| formula | symmetry | system | method | mean atomic volume [A^3/atom] | measured |
|---|---|---|---|---|---|
| TiF2Br2 | #65 | under biaxial strain of +1% in the (010) plane | LDA | 23 | - |
| HfZr | P-6m2 | +3% biaxial strain in the (0001) plane | PET-OMat-S (machine-learned potential) | 24 | - |
| Pb2LaTaO6 | #25 | - | SevenNet-0 (machine-learned potential) | 18 | - |
| D022 VNi3 | - | - | r2SCAN | 11 | volume 11.14 Å³/atom (diffraction) |
| monoclinic ZrO2 | P21/c | - | LDA | 11 | volume 11.70 Å³/atom (diffraction) |
| PbSi3C2Ge2 | #156 | at 2 gigapascals | LDA | 15 | - |
| SnCdS2 | #123 | uniaxial strain ∥ [100]: +1% | PET-OMAD-S (machine-learned potential) | 22 | - |
| Na3As | P63/mmc | - | SevenNet-0 (machine-learned potential) | 26 | volume 25.17 Å³/atom (diffraction) |
| W2MoO9 | Cmmm | - | PBEsol | 15 | - |
| Ta3Ti2C5 | #139 | - | PET-MAD-S 1.6 (machine-learned potential) | 11 | - |
| InS | #140 | - | PET-MAD-S 1.6 (machine-learned potential) | 26 | InS (Pnnm): volume 23.29 Å³/atom (diffraction) |
| Fe2Co5Ni3 | P3m1 | - | SevenNet-0 (machine-learned potential) | 11 | - |
| Sc2Ge2Te5 | P-3m1 | - | rev-vdW-DF2 | 29 | - |
| VCrS4 | P-6m2 | - | rVV10 | 17 | - |
| Ir2CoNi5Si8 | Pm | - | PET-OMAD-S (machine-learned potential) | 12 | - |
| Ge3S2Se | P-3m1 | - | PET-OMAD-S (machine-learned potential) | 20 | - |